Computed values

formula & symmetry & case & theory & remark & result & observed \\
\hline
Imm2 Cu2GeTe3(121) on Pnma YScO3(110) & - & - & r2SCAN+rVV10 & this method failed a lab check: work of separation & work of separation W_sep 0.841 J/m² & - \\
half-Heusler NiScSb & - & - & r²SCAN & - & calculated band-gap energy 0.4 eV & band gap 0.38 eV (Arrhenius fit of resistivity) \\
Hf3Al gate on a-ZrO2 & - & - & r2SCAN with HSE06 band edges & a learned potential made the glass; doubtful & Schottky barrier Φp 4.20 eV & - \\
cubic ThO2(110)/cubic Ge(110) heterojunction, coincidence cell 2 & - & - & r2SCAN+rVV10 with HSE06 band edges & - & valence-band offset (ThO2 minus Ge) -4.15 eV; conduction-band offset (ThO2 minus Ge) 1.21 eV & - \\
Cu4PdCa & Cmmm & - & r²SCAN & - & mass density 7.26 g/cm3; energy relative to competing phases -13 meV atom⁻¹; E_coh 3.89 eV/atom; DOS at the Fermi level 0.29 per eV per atom & - \\
cubic Mo(111)/trigonal Ge2Sb2Te5(0001) stack & - & - & r2SCAN+rVV10 & this method failed a lab check: work of separation & work of separation W_sep 1.86 J/m² & - \\
CaGa4O7 & C2/c & - & HSE06 & - & electron complexity factor (HSE06) 1; minimum eigenvalue of the electron effective mass tensor at the HSE06 level 0.37 m0; me* (HSE06, heaviest direction) 0.39 m0; HSE06 minimum direct CB1–CB2 splitting near the CBM 2.84 eV; assured electron Fermi-surface complexity factor Nv*K* at the HSE06 level 1; assured electron density-of-states effective mass (HSE06) 0.38 m0 & - \\
monolayer PtSe2 on TiC(100) & - & - & r2SCAN+rVV10 & - & work of adhesion W_adh for rigid separation 0.703 J/m²; monolayer–substrate separation 2.72 Å; contact work function 4.64 eV; vacuum level shift on adding the 2D layer 0.120 eV & - \\
R-3m HgIn(10-14) on P4/mmm NbRu(101), fit 2 & - & - & r2SCAN+rVV10 & - & work of separation W_sep 2.45 J/m²; shortest interatomic distance across the interface 2.80 Å; ΔΦ (HgIn relative to NbRu) -0.243 eV & - \\
B1 HfN & - & partner: GaN(10-10), face: (1 1 1) & r2SCAN with HSE06's edges & - & electron Schottky barrier at the interface with GaN(10−10) from r2SCAN using HSE06 band edges 1.23 eV; hole Schottky barrier at the interface with GaN(10−10) from r2SCAN using HSE06 band edges 1.97 eV & - \\
Sr0.5Pb0.5Zr0.75Hf0.25O3/KTaxNb1−xO3 (x = 0.5) heterostructure on KTa0.5Nb0.5O3(001) & - & - & a dielectric-dependent hybrid + SOC & this method failed a lab check: barrier for electrons & conduction-band offset (KTa0.5Nb0.5O3 minus Sr0.5Pb0.5Zr0.75Hf0.25O3) -1.59 eV & - \\
cubic Au(100)/orthorhombic MgTe2O5(010) stack & - & - & r2SCAN+rVV10 & - & shortest interatomic distance across the interface 2.46 Å; dipole potential step across the interface 0.489 eV & - \\